Simulation summary

r2SCAN+rVV10 gives cesium germanium triiodide [R3m] a mass per unit volume of 4.63 g/cm^3, an energy above the convex hull of competing phases of -14 meV per atom and a cohesion energy of 2.77 eV atom⁻¹.

RPBE predicts that the (100) facet of Ni4TmZn [F-43m] has a RPBE molecular adsorption energy of CO of -1.99 eV.

r2SCAN predicts that AlSb with 15% AlAs, doped with 10^20.5 cm⁻³ Mg, grown at 900 °C with anion share 0.7 has a log₁₀ of the valence-band hole concentration in cm⁻³ of 20.33, an acceptor ionisation energy of 0.0353 eV and a solute supersaturation Δμ of 0.238 eV.

the study of adsorption in HSE06+D4 (starting from r2SCAN+rVV10's structures) predicts that the (110) surface of CuIn5S8 [F-43m] has an energy of adsorption of CO from the D4-corrected HSE06 hybrid functional of -0.76 eV.

GGA-PBE gives Pd deposited on +2%-strained Pd(100) at 720 K and 100 ML/s an intralayer diffusion barrier of 0.750 eV.

G0W0 from r2SCAN gives Cl2Sr2Te [P-3m1] (start: r²SCAN) a minimum over k of Ec(k) − Ev(k) in r2SCAN-based G0W0 of 5.11 eV and a G₀W₀/r²SCAN gap difference Eg(direct) − Eg(fundamental) of 0.09 eV.

GGA-PBE predicts that the (001) facet of AlB2Os2 [I4/mmm] has a specific surface energy of 2.93 J m⁻².

r²SCAN gives GeIrLa [P4/nmm] a formation energy per atom of -0.87 eV atom⁻¹.

r2SCAN+U, at the ground state's structure gives BaCaS3SeSi [Pnma] an estimated energy gap from the Eu²⁺ 5d level to the bottom of the conduction band of 0.66 eV.

r²SCAN gives BaLi2O2 [C2/c] a volume per atom of 13.9 Å³/atom.

r²SCAN gives Cd2Cs4O7Rb6 [P-1] a volume per atom of 27.7 Å³/atom.

Experiment gives MoTe2 (1T', P21/m) an optical gap of 0.06 eV (monolayer, mechanically exfoliated, approximate, FTIR absorption). r2SCAN+rVV10 predicts that molybdenum ditelluride [P21/m] has a calculated band-gap energy of 0.00 eV.

Experiment gives SiO2 (P42/mnm) an optical gap of 8.75 eV (single crystal, 290 K, optical absorption threshold). HSE predicts that α-cristobalite SiO2 [P41212] has a calculated minimum direct energy gap of 7.63 eV.

r2SCAN+rVV10 predicts that the (110) facet of AuBaGaSr [F-43m] has a work function Φ of 2.73 eV.

GGA-PBE gives H2N–Si–NH–Si–F dimers a strain and steric energy of -0.09 eV per dimer and an E_ion of 4.44 eV.

HSE06+D3 gives ClF5Pb2Sn [P4mm] a formation energy per atom of -2.18 eV atom⁻¹.